Simulation summary

Y2Cr3O12 (Fddd) was studied in r²SCAN+U, where its bulk modulus equals 75 GPa. Within r2SCAN meta-GGA, HgCd2O3 (C2/m, no. 12) is found to have a bulk modulus of 73 GPa. HfSn2 (P6222) was studied in r2SCAN meta-GGA, where its bulk modulus equals 102 GPa. antiperovskite Y3TlC was studied in r2SCAN meta-GGA, where its bulk modulus equals 83 GPa. Within r²SCAN+rVV10, B20 MnSi (P213) is found to have a bulk modulus of 194 GPa. Experiment gives MnSi (P213) a bulk modulus of 164 GPa. Within r2SCAN meta-GGA, PbIr2O6 (P-31m, no. 162) is found to have a bulk modulus of 95 GPa. Mg2Cu3Ge (P6_3/mmc, no. 194) was studied in r2SCAN meta-GGA, where its bulk modulus equals 104 GPa. Sc2BiSe (R-3m) was studied in r²SCAN+rVV10, where its bulk modulus equals 76 GPa. Y3Th (P6_3/mmc, no. 194) was studied in r2SCAN meta-GGA, where its bulk modulus equals 42 GPa. Within r²SCAN+U, Ba2Mn2O5 (Cmcm, no. 63) is found to have a bulk modulus of 95 GPa. AuPO4 (C2/c, no. 15) was studied in r2SCAN meta-GGA, where its bulk modulus equals 33 GPa. Ba3Sb2O6 (P-1, no. 2) was studied in r2SCAN meta-GGA, where its bulk modulus equals 45 GPa. Ca3ScSi8 (P-4m2) was studied in r2SCAN meta-GGA, where its bulk modulus equals 71 GPa. Ge2SeS (P-1, no. 2) was studied in r²SCAN+rVV10, where its bulk modulus equals 29 GPa. Within r2SCAN meta-GGA, stannite Cu2HgSiTe4 is found to have a bulk modulus of 54 GPa. icosahedral boron arsenide (B6As) was studied in r2SCAN meta-GGA, where its bulk modulus equals 191 GPa. Measurements on it find a bulk modulus of 150 GPa (powder, 300 K, synchrotron X-ray diffraction in a diamond anvil cell).